[r2SCAN] tetragonal Hf₂N₂O [No. 139]: band gap's slope at 300 K = -0.30 meV/K, band gap's zero point shift = -245 meV, band gap's shift at 300 K = -295 meV, band gap's change from 0 to 300 K = -50 meV, mean electronic permittivity = 4.90
[r2SCAN] tetragonal CdMgTe₄Zn₂ [No. 121]: band gap's slope at 300 K (by thermal expansion) = -0.08 meV/K, band gap's zero point shift (by thermal expansion) = -16 meV, band gap's shift at 300 K (by thermal expansion) = -29 meV
[r2SCAN] high-pressure clinoenstatite (MgSiO3) [C2/c]: band gap's slope at 300 K = -0.88 meV/K, band gap's zero point shift = -800 meV, band gap's shift at 300 K = -925 meV, band gap's change from 0 to 300 K = -125 meV, mean electronic permittivity = 2.80 [experiment: MgSiO3 (Pbca): electronic permittivity 2.69 (along b, 60 K, polarised infrared reflectance)]
[r2SCAN] tetragonal AgAlTe₄Zn₂ [No. 121]: band gap's slope at 300 K (by vibrations at a fixed lattice) = -0.25 meV/K, band gap's zero point shift (by vibrations at a fixed lattice) = -37 meV, band gap's shift at 300 K (by vibrations at a fixed lattice) = -93 meV
[r2SCAN] zinc-blende ZnS [F-43m]: band gap's slope at 300 K (by thermal expansion) = -0.09 meV/K, band gap's zero point shift (by thermal expansion) = -25 meV, band gap's shift at 300 K (by thermal expansion) = -38 meV
[r2SCAN] triclinic NaP₂S₆Y [No. 2]: band gap's slope at 300 K = -1.00 meV/K, band gap's zero point shift = -250 meV, band gap's shift at 300 K = -446 meV, band gap's change from 0 to 300 K = -196 meV, mean electronic permittivity = 4.90
[r2SCAN] 2H delafossite CuO₂Y: band gap's slope at 300 K (by thermal expansion) = 0.02 meV/K, band gap's zero point shift (by thermal expansion) = 5 meV, band gap's shift at 300 K (by thermal expansion) = 11 meV
[r2SCAN] MgZnO2 [Pmc21]: band gap's slope at 300 K (by thermal expansion) = -0.05 meV/K, band gap's zero point shift (by thermal expansion) = -28 meV, band gap's shift at 300 K (by thermal expansion) = -34 meV
[r2SCAN] delafossite CuO₂Sc [No. 166]: band gap's slope at 300 K (by vibrations at a fixed lattice) = -0.28 meV/K, band gap's zero point shift (by vibrations at a fixed lattice) = -231 meV, band gap's shift at 300 K (by vibrations at a fixed lattice) = -274 meV
[r2SCAN] orthorhombic HfS₅Y₂ [No. 62]: band gap's slope at 300 K (by vibrations at a fixed lattice) = -0.35 meV/K, band gap's zero point shift (by vibrations at a fixed lattice) = -106 meV, band gap's shift at 300 K (by vibrations at a fixed lattice) = -169 meV
[r2SCAN] chalcopyrite AlCuS₂ [No. 122]: band gap's slope at 300 K (by thermal expansion) = -0.15 meV/K, band gap's zero point shift (by thermal expansion) = -25 meV, band gap's shift at 300 K (by thermal expansion) = -48 meV
[r2SCAN] MgCdTeSe [R3m]: band gap's slope at 300 K = -0.58 meV/K, band gap's zero point shift = -79 meV, band gap's shift at 300 K = -216 meV, band gap's change from 0 to 300 K = -137 meV, mean electronic permittivity = 5.70
[r2SCAN] BaYCuTe3 [Cmcm]: band gap's slope at 300 K (by vibrations at a fixed lattice) = -0.14 meV/K, band gap's zero point shift (by vibrations at a fixed lattice) = -44 meV, band gap's shift at 300 K (by vibrations at a fixed lattice) = -72 meV
[r2SCAN] Ruddlesden-Popper Ba2ZrO4 [I4/mmm]: band gap's slope at 300 K (by vibrations at a fixed lattice) = -0.40 meV/K, band gap's zero point shift (by vibrations at a fixed lattice) = -433 meV, band gap's shift at 300 K (by vibrations at a fixed lattice) = -488 meV
[r2SCAN] orthorhombic AgInS₄Sn [No. 74]: band gap's slope at 300 K (by thermal expansion) = -0.17 meV/K, band gap's zero point shift (by thermal expansion) = -21 meV, band gap's shift at 300 K (by thermal expansion) = -58 meV
[r2SCAN] cubic Fe₂SiTi [No. 225]: band gap's slope at 300 K = -0.19 meV/K, band gap's zero point shift = -67 meV, band gap's shift at 300 K = -98 meV, band gap's change from 0 to 300 K = -31 meV, mean electronic permittivity = 25.50